Task: estimate the GFN1-xTB (tight binding) result for B2PAs (space group I-42d) ([110] axis strained uniaxially by -1.5%).
Answer: volume 12 Å³ per atom

Task: estimate the rVV10 result for BiSb3Se2Te4 (space group R3m).
Answer: volume 33 Å³ per atom

Q: What does PBEsol give for SrAgSCl (space group P4/nmm) (+1.2% uniaxial strain along [001])?
A: The volume is 22 Å³ per atom.

Task: estimate the MACE-MPA-0 (machine-learned potential) result for Ru2Ir3Ag (space group P4/mmm).
Answer: volume 15 Å³ per atom

Task: estimate the AM05 result for YAlOSe2 (space group P4/nmm).
Answer: volume 19 Å³ per atom

Task: estimate the LAK result for MgTi5 (space group P-6m2) (at 10 GPa).
Answer: volume 17 Å³ per atom

Q: What does TM give for Ru2Ni (space group P-3m1)?
A: The volume is 13 Å³ per atom.

Task: estimate the rSCAN result for V3Mo (space group Fm-3m).
Answer: volume 14 Å³ per atom

Q: What does PET-OMat-S (machine-learned potential) give for Ca4Ru (space group Pm-3m)?
A: The volume is 35 Å³ per atom.

Task: estimate the HSE06 result for SrMoIr (space group P4/nmm).
Answer: volume 24 Å³ per atom

Q: What does SevenNet-l3i5 (machine-learned potential) give for Ti4InN2S (space group P-6m2)?
A: The volume is 13 Å³ per atom.

Task: estimate the SevenNet-l3i5 (machine-learned potential) result for SmAg2In (space group I4/mmm).
Answer: volume 22 Å³ per atom
Experiment gives SmAg2In (Fm-3m) a volume of 21.45 Å³/atom (diffraction).

Q: What does r²SCAN+rVV10 give for TaNbCo (space group Fmmm)?
A: The volume is 15 Å³ per atom.

Q: What does PBEsol give for HgGeCl6 (space group R-3)?
A: The volume is 23 Å³ per atom.

Task: estimate the r²SCAN+SOC result for WPd4 (space group I4/m).
Answer: volume 15 Å³ per atom

Task: estimate the r2SCAN result for cubic Ca2Ge ((001) biaxial strain, ε = +0.75%).
Answer: volume 31 Å³ per atom
Experiment gives unstrained Ca2Ge (P63mc) a volume of 31.39 Å³/atom (diffraction).

Q: What does PET-OMat-S (machine-learned potential) give for Cd4STe3 (space group Amm2)?
A: The volume is 34 Å³ per atom.

Task: estimate the r²SCAN+rVV10 result for Sr3V2O6 (space group I4/mmm).
Answer: volume 13 Å³ per atom

Task: estimate the optPBE-vdW result for Re4CoNiSn6 (space group Immm).
Answer: volume 20 Å³ per atom

Q: What does SevenNet-l3i5+D3(BJ) (machine-learned potential) give for MgZn2F6 (space group P-31m) (at 8 GPa)?
A: The volume is 11 Å³ per atom.

Task: estimate the PBEsol result for LaHgHfAs3 (space group P2_1/m).
Answer: volume 22 Å³ per atom

Task: estimate the B3LYP result for rutile PbO2.
Answer: volume 14 Å³ per atom
In the lab, PbO2 (P42/mnm) shows a volume of 13.88 Å³/atom (diffraction).

Q: What does HSE06 give for ordered Si0.25Ge0.75SSe (space group P1)?
A: The volume is 26 Å³ per atom.

Q: What does SevenNet-l3i5 (machine-learned potential) give for Ti4MoRu3 (space group P4/mmm)?
A: The volume is 15 Å³ per atom.

Task: estimate the HISS+SOC result for Ba2ZnWO6 (space group Fm-3m).
Answer: volume 13 Å³ per atom
Measurements on Ba2ZnWO6 (Fm-3m) find a volume of 13.37 Å³/atom (diffraction).

Q: What does MACE-MPA-0 (machine-learned potential) give for YScO4 (space group Cm)?
A: The volume is 12 Å³ per atom.

Q: What does HSE06 give for EuZn (space group P4/mmm)?
A: The volume is 28 Å³ per atom.
Measurements on EuZn (Pm-3m) find a volume of 27.61 Å³/atom (diffraction).

Task: estimate the PBEsol result for ZnIn4As4S (space group R3m).
Answer: volume 27 Å³ per atom

Task: estimate the LDA result for ordered GaP0.5As0.25Sb0.25 (space group P-4m2).
Answer: volume 22 Å³ per atom

Q: What does HSE03 give for MgMnCo2 (space group P4/mmm) (-0.75% biaxial strain in the (001) plane) (remark: doubtful: it relaxed to a cell whose proportions differ from the given one's by over 8%)?
A: The volume is 15 Å³ per atom.

Task: estimate the PBEsol result for Na2La2SeS3 (space group Cm).
Answer: volume 26 Å³ per atom

Q: What does Stillinger-Weber (force field) give for Cd4Hg3S6Se (space group R3m) (at 1 GPa)?
A: The volume is 25 Å³ per atom.